AgTe2Y (P21/c, #14) by HSE06 => computed direct band gap 1.06 eV, computed E_gap with SO coupling 0.85 eV, computed smallest direct gap including spin–orbit coupling (SOC) 0.85 eV
La4MgZn (P4/mmm, #123) by r2SCAN => free-carrier plasma energy without interband screening 3.26 eV, smallest eigenvalue of the unscreened plasma frequency tensor 2.79 eV, lowest plasmon energy 10.63 eV, plasmonic figure of merit −ε′/ε″ at 633 nm 0.34, solar absorptance α_s (opaque) 35 %, visible light transmittance of a 10 nm film 22 %
Cu2O4Tl (C2/c, #15) by HSE06 => largest sphere-integrated Cu moment magnitude 0.69 Bohr magnetons
C4H3N5 (P21/c, #14) by r2SCAN+rVV10 => average volume per atom 10.0 A^3/atom [experimental value: volume = 10.75 Å³/atom (295 K, diffraction)]
C16H14Br2CuN2O4 (C2/c, #15) by r2SCAN+rVV10 => depth of the other spin channel's band edge below the valence band maximum 0.05 eV, opposite-spin conduction band edge above the CBM 0.87 eV
CrLi4O12Te2V (P1, #1) by r2SCAN => number of 3d electrons per chromium atom in filled states 4.1, occupied Cr 3d band centre relative to the VBM -2.17 eV, number of 3d electrons per vanadium atom in filled states 2.9, occupied V 3d band centre relative to the VBM -5.23 eV, number of 5s electrons per tellurium atom in filled states 0.7, occupied Te 5s band centre relative to the VBM -10.81 eV
Mg8Pd2Ag (C2/m) by r2SCAN => avg. Bader vol. (Mg) 7.8 Å³, avg. Bader vol. (Pd) 48.8 Å³, avg. Bader vol. (Ag) 46.7 Å³
Ba3O (Cmme) by r2SCAN+rVV10 => average volume per atom 53.9 A^3/atom
Cl6Na3Tm (R-3, #148) by r2SCAN+rVV10 shifted to the HSE06 gap => RI at 589 nm (polarization ⊥ c) 1.66, n (E ∥ c, λ = 589 nm) 1.67
Ag4Ca2La (Immm, #71) by r2SCAN => average volume per atom 26.1 A^3/atom
NaCd2Cl5 (Cmcm) by r2SCAN+rVV10 => average electron effective mass 0.46 mₑ
K2SSb2Sc2 (I4/mmm, #139) by r2SCAN+rVV10 => first-neighbor distance r(Sc–S) 2.45 Å, first-neighbor distance r(Sc–Sb) 3.11 Å, first-neighbor distance r(K–S) 3.17 Å
Cs3Al2P3 (P21/m) by r2SCAN with spin–orbit coupling => SOC-corrected r2SCAN band gap 1.56 eV
CuGa3Ir (C2/m, #12) by r2SCAN => avg. Bader vol. (Ir) 20.5 Å³, avg. Bader vol. (Cu) 13.6 Å³, avg. Bader vol. (Ga) 14.3 Å³
CuMg14MnO16 (Pmmm, #47) by r2SCAN+U => average net Bader charge per Cu atom 0.98 e, average net Bader charge per Mg atom 1.74 e, average net Bader charge per Mn atom 1.57 e, average net Bader charge per O atom -1.69 e
Hf2Ni2Zr (P4/mbm, #127) by r2SCAN => plasma frequency 2.90 eV, Fermi velocity v_F (rms) 2.48 ×10⁵ m/s, ρ_0 × λ 15.5 ×10⁻¹⁶ Ω m², plasma frequency along the direction where it is lowest 2.34 eV, ω_p,max 3.78 eV, product of bulk resistivity and mean free path (ρ_0λ) along the optimal axis 9.22 ×10⁻¹⁶ Ω m²
Bi2CdO6Zr (R3, #146) by r2SCAN shifted to the HSE06 gap with spin–orbit coupling => photon energy at which the direct absorption coefficient reaches 1 μm⁻¹ 3.79 eV, computed offset of the absorption onset above the band gap 0.11 eV, photon energy at which the direct absorption coefficient reaches 10 μm⁻¹ 3.86 eV, absorption coefficient at 589 nm from direct transitions 0.00 per μm, η_max of an ideal 0.5 μm thick solar cell (direct transitions only) 0.3 %
Mo6SrTe6 (P-6, #174) by r2SCAN+rVV10 => density of states at the Fermi level with spin-orbit coupling 0.15 per eV per atom
GePdSr2 (Amm2, #38) by r2SCAN => shear elastic modulus 15.1 GPa, Young's modulus 40.2 GPa, negative ratio of transverse to axial strain 0.33, D_calc 5.07 g cm⁻³, bulk modulus 40.0 GPa, elastic anisotropy (universal index) 0.90
CsGaSe2-mC64 by r2SCAN with spin–orbit coupling => valence-band spin splitting 0.00 meV, valence-band spin-splitting constant 0.00 eV Å, spin splitting of the conduction band 0.00 meV, spin-splitting coefficient α for conduction electrons 0.00 eV Å
La2STe2 (Ibam, #72) by r2SCAN+rVV10 => bandgap pressure coefficient α_P -76.3 meV/GPa, computed ∂E_g/∂(ln V) 3.94 eV, computed direct band gap deformation potential ∂E_g,dir/∂ln V 5.24 eV, bulk modulus 51.6 GPa
S6Sc3Y2 (C2/m, #12) by r2SCAN => Y-site V_zz -0.60 ×10²¹ V/m², asymmetry parameter of the electric field gradient at Y 0.85
CaCu3O4 (Pm-3n) by r2SCAN => m*_DOS (electrons) 2.6 mₑ, N_C (300 K) 1e+20 per cm³, energy separation to the next conduction band of the same spin 0.00 eV, valence-band hole effective mass 2.4 mₑ, hole density-of-states effective mass 4.7 mₑ, N_v at room temperature 2.5e+20 per cm³
Hf2NbAg (P4/mmm) by r2SCAN => (ρλ)_max (worst transport axis) 13.2 ×10⁻¹⁶ Ω m²
CrPdAl2 (P4/mmm) by r2SCAN => d(log moment)/d(log volume) 0.86, bulk modulus 129 GPa
CuGaV2 (P4/mmm, #123) by r2SCAN => volume-normalized absorption cross section of a small nanosphere in water (400–700 nm) 10 μm²/μm³, volume-normalized absorption cross section of a small nanosphere in water (700–1350 nm) 5.3 μm²/μm³
Cs2Rb3AuP2 (P63/mmc) by r2SCAN+rVV10 => m*_DOS (electrons) 0.36 mₑ, N_C (300 K) 5.5e+18 per cm³, gap to the next-higher conduction band 0.33 eV, valence-band hole effective mass 1.3 mₑ, hole density-of-states effective mass 2.6 mₑ, N_v at room temperature 1.1e+20 per cm³
ErGeTi (P4/nmm, #129) by r2SCAN => mean ε2 over 800–2500 nm (interband only, no Drude term) 19
As3Cd2NaZn2 (R-3m, #166) by r2SCAN => E_f -0.34 eV atom⁻¹
Cl9CuMn2Rb3 (C2/m, #12) by r2SCAN+U => number of 3p electrons per chlorine atom in filled states 5.7, occupied Cl 3p band centre relative to the VBM -2.23 eV
Cs3MoReO8 (R3m) by r2SCAN shifted to the HSE06 gap => photon energy at which the direct absorption coefficient reaches 1 μm⁻¹ 4.66 eV, computed offset of the absorption onset above the band gap 0.01 eV, photon energy at which the direct absorption coefficient reaches 10 μm⁻¹ 6.27 eV, absorption coefficient at 589 nm from direct transitions 0.00 per μm, η_max of an ideal 0.5 μm thick solar cell (direct transitions only) 0.0 %
Ca3N7P3 (P2/c, #13) by r2SCAN => Pugh ratio (K/G) 2.10, speed of sound (longitudinal) 7.34 km s⁻¹, transverse speed of sound 3.96 km s⁻¹, mean sound velocity v_m 4.42 km s⁻¹, characteristic Debye temperature Θ 570 K, minimum lattice thermal conductivity κ_min 1.6 W/mK